When rhombohedral CrVO$_3$ (space group R3) is calculated with DFT-PBE, the net magnetic moment is 0.46 μB/atom.
When CoNiAl2 (space group Cmcm) (+2% biaxial strain in the (001) plane) is calculated with DFT-PBE, the net magnetic moment is 0.13 μB/atom.
We ran LAK on tetragonal TiCoIrAl (space group P4mm) and found that its net magnetic moment is 0.27 μB/atom.
We ran DFT-PBE on Fe2Co2PtNi (space group P4mm) (-1.2% biaxial strain in the (001) plane) and found that its net magnetic moment is 1.67 μB/atom.
When rhombohedral GdY (space group R$\bar{3}$m) is calculated with DFT-r2SCAN (remark: not the ground state), the net magnetic moment is 4.43 μB/atom.
When tetragonal Fe$_5$Co$_4$Pt (space group P4/mmm) is calculated with DFT (LDA), the net magnetic moment is 2.01 μB/atom.
When LaCrGe3 (hexagonal, P63/mmc) is measured, the saturation moment per atom is 0.25 μB. We ran LDA (VWN) on hexagonal LaCrGe$_3$ (space group P6$_3$/mmc) (FM spin arrangement) and found that its net magnetic moment is 0.25 μB/atom.
In the lab, PdFe (disordered fcc, Fm-3m) shows a saturation moment per atom of 1.5 μB (298 K, atomically disordered). We ran DFT-PBEsol on cubic PdFe (space group Pm$\bar{3}$m) (remark: not the ground state) and found that its net magnetic moment is 1.71 μB/atom.
We ran DFT-PBEsol on MnTi2O4 (space group Fd-3m) and found that its net magnetic moment is 0.53 μB/atom.
When trigonal Na$_2$FeO$_2$F (space group P$\bar{3}$m1) is calculated with PBE+U, the net magnetic moment is 0.00 μB/atom.
We ran DFT (LDA) on tetragonal Pb$_2$TiVO$_6$ (space group P4/mmm) and found that its net magnetic moment is 0.07 μB/atom.
When Cd3CoNiO6 (space group R-3c) is calculated with DFT-r2SCAN, the net magnetic moment is 0.09 μB/atom.
When hexagonal MnNiP (space group P$\bar{6}$2m) (under biaxial strain of -1.6% in the (11$\bar{2}$0) plane) is calculated with DFT-PBEsol, the net magnetic moment is 0.73 μB/atom.
When tetragonal Fe$_6$PtCo (space group P4/mmm) (under biaxial strain of +3% in the (110) plane) is calculated with DFT-PBE, the net magnetic moment is 2.32 μB/atom.
When tetragonal Co$_2$CuAl$_2$ (space group I4/mmm) is calculated with DFT-PBEsol, the net magnetic moment is 0.51 μB/atom.
We ran DFT-PBE on orthorhombic IrCo$_3$ (space group Cmc2$_1$) (under biaxial strain of +1.6% in the (001) plane) and found that its net magnetic moment is 1.36 μB/atom.
When tetragonal ordered CoS$_{0.5}$Se$_{0.5}$ (space group P4mm) is calculated with PBE+D3(BJ), the net magnetic moment is 0.12 μB/atom.
When trigonal NbVS$_2$Se$_2$ (space group P3m1) (at 1.5 GPa) is calculated with PBE+D3(BJ), the net magnetic moment is 0.15 μB/atom.
We ran DFT-PBEsol on cubic ReCoCuPb (space group F$\bar{4}$3m) and found that its net magnetic moment is 0.61 μB/atom.
When orthorhombic Sc$_4$Mn$_2$Pb$_5$ (space group Ibam) is calculated with DFT-PBE, the net magnetic moment is 0.58 μB/atom.
When anti-ThCr2Si2-type Gd$_2$BiO$_2$ is calculated with DFT-PBE, the net magnetic moment is 2.79 μB/atom.
We ran DFT-PBEsol on Ba2FeMoSe6 (space group I4/m) (at 1.5 GPa) (remark: doubtful) and found that its net magnetic moment is 0.20 μB/atom.
When orthorhombic AgVTiO$_4$ (space group Cmcm) is calculated with DFT-r2SCAN, the net magnetic moment is 0.00 μB/atom.
When tetragonal MnFeNi$_6$ (space group P4/mmm) (under biaxial strain of -2.4% in the (001) plane) is calculated with DFT-PBEsol, the net magnetic moment is 1.18 μB/atom.
When tetragonal Pb$_2$RuTaO$_6$ (space group P4/mmm) (ε_[001] = -1%, uniaxial) is calculated with DFT-PBEsol, the net magnetic moment is 0.09 μB/atom.
We ran DFT-PBEsol on hexagonal iron diboride (space group P6/mmm) (ε_[0001] = +2.4%, uniaxial) and found that its net magnetic moment is 0.22 μB/atom.
We ran DFT-PBE on orthorhombic Fe$_9$Pt$_2$Ge (space group Cmmm) and found that its net magnetic moment is 1.92 μB/atom.
When Mn2Fe4CdPb (space group R-3m) is calculated with TPSS, the net magnetic moment is 1.89 μB/atom.
When tetragonal Ru$_2$CoSn (space group P4$_2$/mmc) is calculated with optB88-vdW, the net magnetic moment is 0.53 μB/atom.
We ran revPBE on a sheet of VHf2S6 and found that its net magnetic moment is 0.11 μB/atom.
When KMnH3 (space group Pm-3m) (spins alternating (111) planes) is calculated with DFT-PBEsol, the net magnetic moment is 0.00 μB/atom.
We ran PBE+U on monoclinic YCoNb$_2$O$_8$ (space group P2/c) and found that its net magnetic moment is 0.00 μB/atom.